Simulation summary

PtNiGe2 in P21/c, (010) facet, 11.9 Å thin film by PET-OMat-S (machine-learned potential) -> surface formation energy 0.90 J/m^2
beta-ZrNCl by PBE+D3(BJ) -> orientationally averaged effective hole mass (harmonic average) 0.914 m0
ordered Ga0.5Al0.5P in Pmc21, (010) facet, 13.3 Å thin film by DFT-PBEsol -> average nearest-neighbor distance 2.332 angstrom, distance between the top and bottom atomic planes of the slab 11.55 angstrom, minimum atomic pair distance r_min 2.265 angstrom
InGa2P2As in P3m1 by DFT-PBEsol -> a 4.000 angstrom, c 9.825 angstrom
Cu2O in P42/nnm, under +1.2% of biaxial strain in the (001) plane by DFT-PBEsol -> a 4.276 angstrom, c 4.130 angstrom
InGaAl2O6 in Cm, N substituting for O (next to 2 Al, 1 Ga and 1 In), 1 in 18 by PBE+D3 -> total spin magnetic moment of the cell 1 Bohr magnetons, highest spin moment of any atom 0.718 Bohr magnetons
InAl2N3, film with its surfaces parallel to the (11-20) planes, ~10 Å thick, indexed on the ordered crystal's axes by DFT-PBEsol -> ionization potential 5.28 eV
RbInTe2, film with its surfaces parallel to the (101) planes, thickness ~8 Å, K replacing the outermost Rb atoms by rVV10 -> EA 3.52 eV
CrO3 in Ama2, N(O) (site 1 of 3), 16.7% N-doped by PBE+D3(BJ) -> computed widest DOS gap near the Fermi level EF 0.833 eV, computed energy separation between the highest filled and lowest empty states 0.325 eV [experimental value: undoped CrO3 (Ama2): band gap = 2.0 eV]
AuCuSn2, (10-10) film, about 8 Å thick, with Sb for the outermost Sn by DFT-PBE -> work function φ 4.87 eV
B2 CoTi, (110) facet, 12.7 Å thin film by DFT-PBEsol -> net spin moment 0.19 Bohr magnetons per atom
ordered Al0.75In0.25N in Pm-3m, V(Al)^×, relative to the pure elements, supercell of 32 atoms by revTPSS (remark: doubtful: it includes the strain energy of another functional's geometry) -> defect formation energy 5.10 eV
In2Hf2O7 in C2/m, (010) facet, 4.5 Å thin film by DFT-PBEsol -> EA 4.08 eV
ordered Mg0.75Cd0.25O in P-43m by MACE-MPA-0+D3(BJ) (machine-learned potential) -> incompressibility 107 GPa
cubic AlN in F-43m, Cd(Al), 1/27 substitution by PBE+D3(BJ) -> total spin magnetic moment of the cell 1 Bohr magnetons, highest spin moment of any atom 0.125 Bohr magnetons
ordered Ge0.5Si0.5O2 in P-421m, (100) facet, 4.4 Å thin film by HSE06@PBE -> EA 3.48 eV
cubic BaTiO3 in Pm-3m by LAK -> orientationally averaged effective hole mass (harmonic average) 1.217 m0
Mn3IrN in R-3m by DFT-PBE (remark: not the ground state; doubtful) -> density of states within about 0.4 eV of the Fermi energy 1.008 states/eV per atom
wurtzite ZnO, (10-10) facet, 11.4 Å thin film by optB88-vdW -> computed energy band gap 1.14 eV [experimental value: bulk ZnO (adamantine, P63mc): band gap = 3.3 eV (300 K)]
ordered Mg0.75Zn0.25O in P3m1, (11-20) facet, 4.9 Å thin film by HSE06@PBE -> computed lowest direct band-gap energy E_dir 3.902 eV
Cu2ScAlO4 in P2/m, Sc(Cu)^× (6-fold site), 32-atom simulation cell by DFT-PBEsol -> average displacement of first-nearest-neighbor atoms away from the defect site 0.128 angstrom, maximum host-atom displacement Δr_max 0.180 angstrom
Sb2SeTe2 in R3m, 2D sheet, 2-layer-thick film by DFT (LDA) (remark: doubtful) -> EA 5.21 eV
IrO2 in P42/mnm, (110) facet, 6.4 Å thin film by RPBE (remark: doubtful: it includes the strain energy of another functional's geometry) -> surface formation energy 1.23 J/m^2
InGaAlAs3 in P3m1, As(Ga)^×, relative to the pure elements, supercell of 24 atoms by SevenNet-l3i5 (machine-learned potential) -> defect formation energy 1.19 eV
rock-salt SrO, (001) facet, 15.6 Å thin film by HSE06@PBE -> computed energy band gap 3.82 eV [experimental value: bulk SrO (Fm-3m): band gap = 5.7 eV]
Na2Sb2TeSe3 in Pm by DFT-PBEsol -> formation energy -0.57 eV/atom
chalcopyrite AgGaSe2, Pb(Ag), 1/8 substitution by DFT (LDA) -> computed energy separation between the highest filled and lowest empty states 0.000 eV
BN in Fmm2, 2D sheet, 1L by rev-vdW-DF2 -> orientationally averaged effective hole mass (harmonic average) 0.648 m0
Cd2Hg3ZnTe6 in Cm, (010) facet, 6.7 Å thin film by WC -> EA 3.41 eV
hexagonal perovskite RbNiCl3 by r2SCAN+rVV10 -> net spin moment 0.40 Bohr magnetons per atom
MgZnHf2O6 in R3, V(Hf)^× (site 1 of 2), 40-atom simulation cell by DFT-PBE -> computed widest DOS gap near the Fermi level EF 3.824 eV, computed energy separation between the highest filled and lowest empty states 0.000 eV
ordered Mg0.8Zn0.2O in C2/m by WC -> computed energy band gap 3.60 eV